First-principles data

| Crystal | Space group | System | Method | Result | experiment |
|---|---|---|---|---|---|
| tetragonal ordered Mg0.4Zn0.6O | I-4m2 | 3 GPa | HSE06 hybrid DFT | calculated lowest direct bandgap 3.182 eV | Mg0.4Zn0.6O (alloy, wurtzite, P63mc): optical gap 4.35 eV (film, 298 K, approximate, excitonic absorption edge, barrier layers, optical transmittance) |
| MgSiO3 ilmenite | - | - | DFT-LDA | calculated lowest direct bandgap 6.308 eV | MgSiO3 (enstatite, Pbca): band gap 8.8 eV (300 K, normal-incidence specular reflectance) |
| Sr3ZnN2O | P4/mmm | on the lattice of Ba3ZnN2O | WC | calculated lowest direct bandgap 0.589 eV | - |
| rhombohedral Cs3Au3P2 | R-3m | uniaxial strain ∥ [11-20]: +2.25%, transverse dimensions constant | r²SCAN+D3(BJ) | calculated lowest direct bandgap 1.466 eV | - |
| orthorhombic In2Ga2AlAs5 | Imm2 | - | GW (G₀W₀@HSE06) | calculated lowest direct bandgap 1.355 eV | - |
| AgSbS2 | Pnma | - | HSE06+D3(BJ) | calculated lowest direct bandgap 2.177 eV; hole effective mass (harmonic mean over directions) 1.312 m0; Voigt–Reuss–Hill shear modulus 8.68 GPa; isotropic Young's modulus in the Voigt–Reuss–Hill (VRH) scheme 24.55 GPa; νH 0.414; isotropic aggregate VP 3.276 km/s | AgSbS2 (miargyrite, monoclinic, Cc): band gap 1.72 eV (powder, diffuse reflectance spectroscopy) |
| rhombohedral Al4TeSeS2 | R3m | 4 GPa | HSE06+D3(BJ) | calculated lowest direct bandgap 2.096 eV | - |
| C40 CrSi2 | - | - | GW (G₀W₀@HSE06) | calculated lowest direct bandgap 1.073 eV | smallest direct gap 0.67 eV (optical absorption) |
| AgSnSeF | P4/nmm | - | N12 | calculated lowest direct bandgap 1.323 eV | - |
| trigonal Pb3Zr2HfO9 | P3m1 | - | HSE06 hybrid DFT | calculated lowest direct bandgap 4.198 eV | - |
| SrZn2F6 | P-31m | +1% uniaxial strain along [1-100] | MN15-L | calculated lowest direct bandgap 4.799 eV | - |
| SrLi2S2 | P-3m1 | - | r2SCAN meta-GGA | calculated lowest direct bandgap 4.273 eV | - |